Ga3 Nb2 [P-1, No. 2]; PET-MAD-S 1.6 (machine-learned potential); shear modulus (Hill average) 75.13 GPa; Young's modulus (Hill average) 188.6 GPa; Poisson's ratio (Hill average) 0.255; longitudinal speed of sound in a polycrystal 5.364 km/s; transverse speed of sound in a polycrystal 3.077 km/s; elastic Debye temperature 399.5 K
Ga1 In3 O1 [Pm-3m, No. 221]; MACE-MPA-0 (machine-learned potential); shear modulus (Hill average) 8.76 GPa; Young's modulus (Hill average) 24.14 GPa; elastic constant C11 60.33 GPa; elastic constant C12 19.45 GPa; elastic constant C44 4.55 GPa; Poisson's ratio (Hill average) 0.378
Ta8Ni3Pt [I4122]; PET-OMat-S (machine-learned potential); shear modulus (Hill average) 79.02 GPa; Young's modulus (Hill average) 210.9 GPa; highest zone-centre vibration of the computed cell 329.9 cm⁻¹; energy relative to the P422 order 2.256 meV/atom; Poisson's ratio (Hill average) 0.334; longitudinal speed of sound in a polycrystal 4.519 km/s
Lu1 Pt5 [P6/mmm, No. 191]; PET-OMat-S (machine-learned potential); shear modulus (Hill average) 69.81 GPa; Young's modulus (Hill average) 186.2 GPa; elastic constant C11 271.3 GPa; elastic constant C12 154.6 GPa; elastic constant C13 121.2 GPa; elastic constant C33 342.2 GPa
Sn5Ge10Si [P3m1]; MACE-MPA-0 (machine-learned potential); shear modulus (Hill average) 24.81 GPa; Young's modulus (Hill average) 65.22 GPa; elastic constant C11 92.27 GPa; elastic constant C12 42.94 GPa; elastic constant C13 37.08 GPa; elastic constant C33 109.3 GPa
KCaSbBr2Cl4 [C2]; DFT (PBEsol); shear modulus (Hill average) 4.90 GPa; Young's modulus (Hill average) 13.06 GPa; Poisson's ratio (Hill average) 0.334; longitudinal speed of sound in a polycrystal 2.638 km/s; transverse speed of sound in a polycrystal 1.318 km/s
Al4 Ir1 Pt3 Sr2 [P-4m2, No. 115]; PET-OMAD-S (machine-learned potential); shear modulus (Hill average) 37.51 GPa; Young's modulus (Hill average) 100.6 GPa; elastic constant C11 149.5 GPa; elastic constant C12 72.55 GPa; elastic constant C13 88.64 GPa; elastic constant C33 149.6 GPa
Mg1 O8 Te2 Zn1 [P2, No. 3]; DFT (PBEsol); shear modulus (Hill average) 69.97 GPa; Young's modulus (Hill average) 179.7 GPa; Poisson's ratio (Hill average) 0.284; longitudinal speed of sound in a polycrystal 6.285 km/s; transverse speed of sound in a polycrystal 3.453 km/s; elastic Debye temperature 513.0 K
Be1 Pb4 S4 Te1 [I4/m, No. 87]; MACE-MPA-0 (machine-learned potential); shear modulus (Hill average) 10.11 GPa; Young's modulus (Hill average) 27.42 GPa; elastic constant C11 59.63 GPa; elastic constant C12 18.97 GPa; elastic constant C13 14.33 GPa; elastic constant C33 71.40 GPa
Ge1 Hf2 Si1 [Pmc21, No. 26]; PET-OMat-S (machine-learned potential); shear modulus (Hill average) 75.64 GPa; Young's modulus (Hill average) 191.9 GPa; Poisson's ratio (Hill average) 0.269; longitudinal speed of sound in a polycrystal 4.736 km/s; transverse speed of sound in a polycrystal 2.663 km/s; elastic Debye temperature 337.8 K
Cu2 Mn1 Rh5 [I4/mmm, No. 139]; PET-OMat-S (machine-learned potential); shear modulus (Hill average) 92.20 GPa; Young's modulus (Hill average) 234.3 GPa; elastic constant C11 261.9 GPa; elastic constant C12 111.6 GPa; elastic constant C13 140.3 GPa; elastic constant C33 224.2 GPa
Cd1 Rb2 Si1 [Cmcm, No. 63]; SevenNet-l3i5 (machine-learned potential); shear modulus (Hill average) 6.14 GPa; Young's modulus (Hill average) 16.32 GPa; Poisson's ratio (Hill average) 0.330; longitudinal speed of sound in a polycrystal 2.676 km/s; transverse speed of sound in a polycrystal 1.348 km/s; elastic Debye temperature 133.5 K
Al2 Fe1 Ir2 Mn1 Ti2 [P-4m2, No. 115]; PET-OMat-S (machine-learned potential); shear modulus (Hill average) 103.6 GPa; Young's modulus (Hill average) 265.8 GPa; elastic constant C11 345.8 GPa; elastic constant C12 123.0 GPa; elastic constant C13 141.8 GPa; elastic constant C33 330.2 GPa
stannic oxide (SnO2) [Fd-3m, No. 227]; SevenNet-l3i5 (machine-learned potential); shear modulus (Hill average) 47.53 GPa; Young's modulus (Hill average) 119.4 GPa; elastic constant C11 123.2 GPa; elastic constant C12 60.94 GPa; elastic constant C44 63.12 GPa; Poisson's ratio (Hill average) 0.256 [experiment: SnO2 (P42/mnm): shear modulus = 101.8 GPa (single crystal, average of measured elastic constants), Young's modulus = 236 GPa (298 K), Poisson's ratio = 0.29 (single crystal, Voigt-Reuss-Hill average of ultrasonic elastic constants)]
ytterbium(II) iodide (YbI2) [Pnma, No. 62]; CHGNet 0.3.0 (machine-learned potential); shear modulus (Hill average) 5.39 GPa; Young's modulus (Hill average) 14.19 GPa; Poisson's ratio (Hill average) 0.318; longitudinal speed of sound in a polycrystal 1.835 km/s; transverse speed of sound in a polycrystal 0.949 km/s; elastic Debye temperature 92.86 K
I6 In2 Na1 Y1 [R3, No. 146]; SevenNet-l3i5 (machine-learned potential); shear modulus (Hill average) 3.24 GPa; Young's modulus (Hill average) 8.56 GPa; elastic constant C11 13.16 GPa; elastic constant C12 7.43 GPa; elastic constant C13 5.11 GPa; elastic constant C33 10.59 GPa
Lu6O3N2 [C2/m]; SevenNet-l3i5 (machine-learned potential); shear modulus (Hill average) 70.35 GPa; Young's modulus (Hill average) 178.8 GPa; Poisson's ratio (Hill average) 0.271; longitudinal speed of sound in a polycrystal 4.322 km/s; transverse speed of sound in a polycrystal 2.422 km/s; elastic Debye temperature 331.6 K
Ga2TeSe [P3m1]; SevenNet-0+D3(BJ) (machine-learned potential); shear modulus (Hill average) 11.66 GPa; Young's modulus (Hill average) 30.77 GPa; elastic constant C11 57.21 GPa; elastic constant C12 26.38 GPa; elastic constant C13 13.50 GPa; elastic constant C33 41.82 GPa
Ca1 Ir1 La1 Ni1 [Amm2, No. 38]; PET-OMat-S (machine-learned potential); shear modulus (Hill average) 25.96 GPa; Young's modulus (Hill average) 66.90 GPa; Poisson's ratio (Hill average) 0.289; longitudinal speed of sound in a polycrystal 3.373 km/s; transverse speed of sound in a polycrystal 1.838 km/s; elastic Debye temperature 213.9 K
O3 Sb1 Sc1 [R3m, No. 160]; MACE-MPA-0 (machine-learned potential); shear modulus (Hill average) 36.46 GPa; Young's modulus (Hill average) 95.55 GPa; Poisson's ratio (Hill average) 0.310; longitudinal speed of sound in a polycrystal 5.351 km/s; transverse speed of sound in a polycrystal 2.807 km/s; elastic Debye temperature 375.6 K
Ag1 Ni4 Pd1 [F-43m, No. 216]; SevenNet-l3i5 (machine-learned potential); shear modulus (Hill average) 72.21 GPa; Young's modulus (Hill average) 193.5 GPa; elastic constant C11 276.7 GPa; elastic constant C12 164.0 GPa; elastic constant C44 85.24 GPa; Poisson's ratio (Hill average) 0.340
C9H14F6N2O4 [P21]; SevenNet-0+D3(BJ) (machine-learned potential); shear modulus (Hill average) 6.11 GPa; Young's modulus (Hill average) 15.42 GPa; Poisson's ratio (Hill average) 0.262
Co2 Ni5 Sn1 [I4/mmm, No. 139]; MACE-MPA-0 (machine-learned potential); shear modulus (Hill average) 84.33 GPa; Young's modulus (Hill average) 219.2 GPa; elastic constant C11 265.3 GPa; elastic constant C12 143.8 GPa; elastic constant C13 141.1 GPa; elastic constant C33 260.8 GPa
Ag1 O2 Sr1 [Cmmm, No. 65]; MACE-MPA-0 (machine-learned potential); shear modulus (Hill average) 37.49 GPa; Young's modulus (Hill average) 97.06 GPa; Poisson's ratio (Hill average) 0.294; longitudinal speed of sound in a polycrystal 4.666 km/s; transverse speed of sound in a polycrystal 2.519 km/s; elastic Debye temperature 332.3 K